Computed values

B3LYP run on rutile MnF2 [P4_2/mnm, #136] finished: spin moment of Mn = 4.27 μB; vs experiment: ordered moment 5 μB (rutile, for Mn)
DFT (PBEsol) run on CsMnBr3 [P6_3/mmc, #194] finished: spin moment of Mn = 4.29 μB; vs experiment: ordered moment 3.3 μB (for Mn, neutron diffraction)
RPBE run on spinel ZnMn2O4 finished: spin moment of Mn = 3.15 μB
PBE+D3 run on rhodochrosite (MnCO3) [R-3c] (remark: D3 may have made this false) finished: spin moment of Mn = 4.16 μB; vs experiment: ordered moment 5 μB (calcite, for Mn)
RPBE run on Mn3Al2Si3O12 garnet finished: spin moment of Mn = 4.29 μB
rev-vdW-DF2 run on MnB4 [P2_1/c, #14] finished: spin moment of Mn = 0.00 μB
PBE+D3 run on Pd2MnSn [Fm-3m] finished: spin moment of Mn = 3.89 μB; vs experiment: ordered moment 4.23 μB (for Mn, magnetic and neutron diffraction study)
SCAN run on wolframite-type MnWO4 finished: spin moment of Mn = 4.07 μB; vs experiment: ordered moment 4.5 μB (wolframite, monoclinic P2/c, for Mn, 9 K, neutron diffraction)
BLYP run on Heusler Mn2VGa finished: spin moment of Mn = 1.42 μB, spin moment of V = 0.81 μB; vs experiment: ordered moment -1.28 μB (for Mn, 295 K, neutron diffraction at room temperature), ordered moment 0.7 μB (for V, with roughly 8% anti-site disorder, at 6 K, by neutron diffraction)
revPBE+D3 run on BaMnO3 [P6_3mc, #186] finished: spin moment of Mn = 2.22 μB; vs experiment: BaMnO3 (P63/mmc): ordered moment 1.31 μB (for Mn, 1.7 K, neutron powder diffraction)
vdW-DF2 run on MnSn2 [I4/mcm, #140] finished: spin moment of Mn = 3.22 μB; vs experiment: ordered moment 2.33 μB (for Mn)
PBE0 run on perovskite RbMnF3 [Pm-3m, #221] finished: spin moment of Mn = 4.28 μB
HSEsol run on Na2MnGe2Se6 [I4/mcm] finished: spin moment of Mn = 4.38 μB
r2SCAN meta-GGA run on helvine (Be3Mn4Si3O12S) finished: spin moment of Mn = 4.05 μB
SCAN run on hexagonal MnPtGa [P6_3/mmc, #194] finished: spin moment of Mn = 4.01 μB
rev-vdW-DF2 run on Cu2MnAl Heusler alloy [Fm-3m] finished: spin moment of Mn = 3.31 μB; vs experiment: ordered moment 4 μB (Heusler, for Mn)
HSE06 hybrid DFT run on MnI2 [P-3m1, #164] finished: spin moment of Mn = 4.62 μB; vs experiment: ordered moment 4.6 μB (CdI2 type, for Mn, helimagnetic phase)
AM05 run on AlB2-type MnB2 finished: spin moment of Mn = 2.02 μB; vs experiment: ordered moment 2.6 μB (for Mn, 77 K)
r2SCAN0 run on MnNi [P4/mmm, #123] finished: spin moment of Mn = 4.03 μB, spin moment of Ni = 1.17 μB; vs experiment: MnNi (CuAu (L1_0) type, P4/mmm): ordered moment 4 μB (for Mn, 77 K, neutron diffraction)
revPBE run on full-Heusler Ru2MnGe finished: spin moment of Mn = 3.08 μB; vs experiment: ordered moment 3.8 μB (for Mn, neutron diffraction)
HSE06 hybrid DFT run on MnPd [Pm-3m, #221] finished: spin moment of Mn = 4.40 μB; vs experiment: MnPd (P4/mmm): ordered moment 4.4 μB (for Mn, neutron diffraction)
vdW-DF2 run on FeB-type MnB [Pnma] finished: spin moment of Mn = 1.86 μB
r2SCAN+D4 run on hexagonal YMnO3 [P6_3cm, #185] finished: spin moment of Mn = 3.17 μB; vs experiment: ordered moment 2.9 μB (hexagonal, for Mn, 30 K, neutron powder diffraction)
r2SCANh run on tetragonal Mn2B [I4/mcm, #140] finished: spin moment of Mn = 3.17 μB, spin moment of B = 0.00 μB
r2SCAN meta-GGA run on pyrite-type MnSe2 [Pa-3, #205] finished: spin moment of Mn = 4.34 μB; vs experiment: ordered moment 5 μB (cubic, for Mn, 4.2 K)
PBE0 run on cubic elpasolite Cs2KMnF6 finished: spin moment of Mn = 3.30 μB
PBE0 run on SrMn2As2 [P-3m1, #164] finished: spin moment of Mn = 4.33 μB; vs experiment: ordered moment 3.6 μB (trigonal CaAl2Si2-type, for Mn, neutron diffraction)
DFT-LDA run on BaMnF4 [Cmc2_1, #36] finished: spin moment of Mn = 3.96 μB; vs experiment: ordered moment 4.8 μB (for Mn, neutron diffraction)
HSE06+D3 run on half-Heusler MnPtSn [F-43m] (remark: D3 may have made this false) finished: spin moment of Mn = 4.32 μB; vs experiment: ordered moment 3.52 μB (cubic half-Heusler, for Mn, 2 K, powder neutron diffraction)
r2SCANh run on MnV2O4 [Fd-3m] finished: spin moment of Mn = 3.99 μB, spin moment of V = 1.55 μB; vs experiment: ordered moment 4.2 μB (for Mn, roughly, at 5 K, by neutron diffraction, on a powder), ordered moment 1.3 μB (for V, roughly, at 5 K, by neutron diffraction, on a powder)
optB88-vdW run on rock-salt MnO [Fm-3m] finished: spin moment of Mn = 4.03 μB; vs experiment: ordered moment 4.79 μB (for Mn)
optB86b-vdW run on MnPS3 [C2/m, #12] finished: spin moment of Mn = 4.14 μB; vs experiment: ordered moment 4.43 μB (monoclinic layered, antiferromagnetic, for Mn, neutron powder diffraction)